First-principles data

- ordered In₀.₅Ga₀.₅P (Cm), biaxially strained by +1% in the (001) plane: DFT (PBEsol) mean atomic volume 22.9 A^3/atom
- ordered MoSe₁.₂₅Te₀.₇₅ (P3m1), biaxially strained by +2.4% in the (0001) plane: PET-OMat-S+D3(BJ) (machine-learned potential) mean atomic volume 22.1 A^3/atom
- Ba₂YGaTe₅ (Cmc2₁), uniaxial [001] strain of -2.4%: CHGNet 0.3.0+D3(BJ) (machine-learned potential) mean atomic volume 33.8 A^3/atom [lab value: unstrained Ba2YGaTe5 (Cmc21): volume = 34.73 Å³/atom (153 K, diffraction)]
- CsSc₃Au₂Te₆ (C2/m), uniaxial [010] strain of +1.5%: DFT-LDA mean atomic volume 29.0 A^3/atom
- ZrTi3Si3Ge (Pm), -4.5% biaxial strain in the (001) plane: DFT (PBEsol) mean atomic volume 14.8 A^3/atom
- BaMoSb2 (I4/mmm): DFT (PBEsol) mean atomic volume 27.9 A^3/atom
- SiO₂ (C2/m): MACE-MPA-0 (machine-learned potential) mean atomic volume 9.3 A^3/atom [lab value: SiO2 (P3121): volume = 12.56 Å³/atom (diffraction)]
- ordered Sr₀.₅Ca₀.₅TiO₃ (Cmmm), biaxially strained by -2% in the (001) plane: DFT (PBE) mean atomic volume 11.6 A^3/atom